rhombohedral AgScSeS in R3m by r2SCAN + SOC -> undoped electrical conductivity over relaxation time along the a axis at 900 K 0.0055 ×10¹⁸ per Ω m s, intrinsic σ/τ along c at 900 K 0.0033 ×10¹⁸ per Ω m s
CaAlAsO in P63mc, at 300 K by r²SCAN -> lattice thermal conductivity along the a axis 11 W/m·K, b-direction phonon thermal conductivity kph 11 W/m·K, phonon thermal conductivity parallel to c 6.6 W/m·K
monoclinic Bi₃Se₄Br in C2/m by r2SCAN+rVV10 -> specific isochoric heat capacity cv at T = 298 K 0.190 J g⁻¹ K⁻¹
monoclinic Ge₂SeS in P2₁/m by r2SCAN+rVV10 -> vibrational free energy at 50 K 28 meV atom⁻¹, vibrational free energy at 100 K 24 meV atom⁻¹, vibrational free energy at 200 K 2 meV atom⁻¹, vibrational free energy at 298 K -31 meV atom⁻¹, vibrational free energy at 600 K -173 meV atom⁻¹, vibrational free energy at 1000 K -422 meV atom⁻¹
monoclinic CuInSeS in Cc by r²SCAN -> calculated direct gap Eg^dir 0.25 eV; vs experimental value: CuInSeS (alloy, I-42d): band gap = 1.2 eV
monoclinic Sr(BrO₃)₂·H₂O in C2/c, conduction-band electrons by r2SCAN + SOC -> thermopower S with 1e+18 carriers/cm³ at 900 K -748 μV/K, thermopower S with 1e+19 carriers/cm³ at 900 K -550 μV/K, thermopower S with 1e+20 carriers/cm³ at 900 K -352 μV/K, thermopower S with 1e+21 carriers/cm³ at 900 K -158 μV/K
ScBr3 in R-3 by r2SCAN+rVV10 (remark: without LO-TO splitting) -> highest optical phonon frequency at Γ 298 cm-1
cubic tantalum nickel nitride Ta₄Ni₂N in Fd3̄m by r²SCAN -> average vibrational frequency of the tantalum atoms 143 cm-1, average vibrational frequency of the nickel atoms 202 cm-1, average vibrational frequency of the nitrogen atoms 574 cm-1
rhombohedral NaNiAsO₄ in R3̄ by r2SCAN+U -> net magnetization 0.0 μ_B/atom
Sr2PdAuAs2 in P-6m2 by r²SCAN -> ħω_p,a 4.4 eV, c-axis plasma frequency 0.23 eV
monoclinic calcium vanadium fluoride CaVF₇ in P2₁/m, conduction-band electrons by HSE06 + SOC (remark: The electrons are so heavy that they may hop rather than move in bands, which the calculation assumes) -> thermopower S with 1e+18 carriers/cm³ at 600 K -859 μV/K, thermopower S with 1e+19 carriers/cm³ at 600 K -660 μV/K, thermopower S with 1e+20 carriers/cm³ at 600 K -462 μV/K, thermopower S with 1e+21 carriers/cm³ at 600 K -263 μV/K
monoclinic TeOF₂ in P2₁ by r2SCAN+rVV10 -> average linear thermal expansivity at T = 300 K 23.0 ×10⁻⁶ K⁻¹, thermodynamic Gruneisen parameter (300 K) 0.85, rate of pressure rise with temperature at constant volume at 300 K 2.0 MPa/K, zero-point volume expansion 0.63 % of volume, V(300 K) 14.96 A^3/atom, density at 300 K 5.04 g/cm^3; vs experimental value: volume = 15.07 Å³/atom (diffraction)
monoclinic Cu₂Al₂TeS₃ in C2 by r²SCAN -> powder d_eff 7.67 pm/V, maximum second-order NLO coefficient d for co-polarized fundamental and SH waves 13.0 pm/V, Miller δ 0.040 pm/V
BiInO4 in P2/c, at 600 K by r²SCAN -> lattice thermal conductivity along the a axis 5.7 W/m·K, b-direction phonon thermal conductivity kph 4.3 W/m·K, phonon thermal conductivity parallel to c 6.0 W/m·K
monoclinic Ca₂TeO₅ in C2/c by r²SCAN -> average vibrational frequency of the calcium atoms 216 cm-1, average vibrational frequency of the tellurium atoms 256 cm-1, average vibrational frequency of the oxygen atoms 443 cm-1
monoclinic AuGeAs in C2 by r²SCAN -> single-crystal elastic constant C11 79.9 GPa, single-crystal elastic constant C12 52.7 GPa, single-crystal elastic constant C13 67.9 GPa, single-crystal elastic constant C22 208 GPa, single-crystal elastic constant C23 65.1 GPa, single-crystal elastic constant C33 152 GPa
orthorhombic Ti₂Pd₃ intermetallic in Cmcm, at a temperature of 600 K by r²SCAN (remark: metallic, and in good metals electrons carry most of the heat; by r2SCAN, their part is 15 W/(m K) at 300 K; the lattice part leaves out scattering by electrons, so may be too high) -> phonon thermal conductivity 1.3 W/m·K, phonon thermal conductivity of the isotopically pure crystal 1.4 W/m·K, lattice thermal conductivity at a grain size of 100 nm 1.3 W/m·K, thermal diffusivity due to phonons 0.51 mm²/s, volumetric heat capacity at constant volume 2.65 MJ/(m³ K), heat-capacity-weighted anharmonic phonon linewidth as a percentage of frequency 4.9
CuAu-ordered InGaP₂, conduction-band electrons by HSE06 + SOC -> thermopower S with 1e+18 carriers/cm³ at 300 K -226 μV/K, thermopower S with 1e+19 carriers/cm³ at 300 K -89 μV/K, thermopower S with 1e+20 carriers/cm³ at 300 K -57 μV/K
monoclinic calcium vanadium oxide CaV₃O₈ in C2/m by HSE06 -> clamped-ion dielectric permittivity ε(∞) 4.25, index of refraction (n) 2.06, birefringence Δn 0.205, normal-incidence reflectivity from ε∞ 0.120, electronic contribution to the polarizability 19.8 Å³ per formula unit
monoclinic calcium yttrium rhodium oxide CaY₂RhO₆ in P2₁/c by PBEsol+U -> clamped-ion dielectric permittivity ε(∞) 6.18, ionic part of the relative permittivity 16.5, index of refraction (n) 2.49, birefringence Δn 0.202, normal-incidence reflectivity from ε∞ 0.182, electronic contribution to the polarizability 18.7 Å³ per formula unit
trigonal cadmium zinc oxide CdZn₃O₄ in P3m1, holes by r2SCAN + SOC (remark: The undoped crystal's own electrons and holes change the coefficient by 10 μV/K or more up to 10¹⁸ per cm³ at 600 K and up to 10¹⁹ at 900 K, and the second set's often at heavier doping and lower temperature too. Those values, of which some even have their sign reversed, hang on the gap, and on giving electrons and holes the same relaxation time. r2SCAN usually makes a gap too narrow. HSE06 gives these bands a gap of 1.70 eV) -> peak relaxation-time-normalized power factor at 300 K 9.7 ×10¹⁰ W/(m K² s), peak relaxation-time-normalized power factor at 600 K 19 ×10¹⁰ W/(m K² s), peak relaxation-time-normalized power factor at 900 K 33 ×10¹⁰ W/(m K² s)
Mg2SeS in I-42d by r²SCAN (remark: signs depend on the cell's orientation) -> piezoelectric stress coefficient e14 -0.26 C m⁻², piezoelectric stress coefficient e36 -0.26 C m⁻²
rhombohedral MnTi(BO₃)₂ in R3̄ by r2SCAN+U -> one-dimensional rms displacement of Mn atoms at 298 K 0.077 Å, one-dimensional rms displacement of Ti atoms at 298 K 0.062 Å, one-dimensional rms displacement of B atoms at 298 K 0.068 Å, one-dimensional rms displacement of O atoms at 298 K 0.075 Å
tetragonal strontium platinum titanium oxide Sr₄PtTi₃O₁₂ in P4/m, at a temperature of 300 K by r²SCAN -> median free path ℓ of the phonons that carry heat 2.4 nm, median vg (heat carriers) 3.1 km s⁻¹, median relaxation time of heat-carrying phonons 0.77 ps
triclinic CrSiF₆ in P1̄, at a temperature of 600 K by r2SCAN+U -> median free path ℓ of the phonons that carry heat 3.7 nm, median vg (heat carriers) 3.0 km s⁻¹, median relaxation time of heat-carrying phonons 1.2 ps
orthorhombic BiSF in Pnma, conduction-band electrons by r2SCAN + SOC -> thermopower S with 1e+18 carriers/cm³ at 900 K -693 μV/K, thermopower S with 1e+19 carriers/cm³ at 900 K -495 μV/K, thermopower S with 1e+20 carriers/cm³ at 900 K -299 μV/K, thermopower S with 1e+21 carriers/cm³ at 900 K -120 μV/K
ε-vanadyl phosphate in Cc, holes by r2SCAN + SOC -> thermopower S with 1e+18 carriers/cm³ at 600 K 789 μV/K, thermopower S with 1e+19 carriers/cm³ at 600 K 591 μV/K, thermopower S with 1e+20 carriers/cm³ at 600 K 393 μV/K, thermopower S with 1e+21 carriers/cm³ at 600 K 196 μV/K
stannite-type Cu₂HgGeS₄, conduction-band electrons by HSE06 + SOC -> thermopower S with 1e+18 carriers/cm³ at 600 K -348 μV/K, thermopower S with 1e+19 carriers/cm³ at 600 K -167 μV/K, thermopower S with 1e+20 carriers/cm³ at 600 K -61 μV/K
4H hexagonal perovskite barium rhodate by r²SCAN (remark: has imaginary modes) -> largest imaginary phonon frequency -83 cm-1
Ho₂Ge₂O₇ pyrogermanate by r²SCAN -> maximum longitudinal piezoelectric stress coefficient 0.00 C m⁻², maximum longitudinal piezoelectric strain coefficient 0.0 pC/N, maximum shear piezoelectric response d_shear 1.9 pC/N, magnitude of the hydrostatic piezoelectric coefficient dh 0.0 pC/N, maximum longitudinal piezoelectric voltage coefficient 0.0 mV m/N, maximum k_t² 0.0 %
Cs2CoSe2 in Ibam by r2SCAN+rVV10 -> Co–Se nearest-neighbor distance 2.45 Å, Cs–Se nearest-neighbor distance 3.57 Å
CaTi2O5 in Pmmn by r²SCAN -> r.m.s. amplitude of vibration of oxygen parallel to the a axis at 298 K 0.089 Å, rms displacement u_rms of O along [010] at T = 298 K 0.083 Å, u_rms,∥c(O, 298 K) 0.096 Å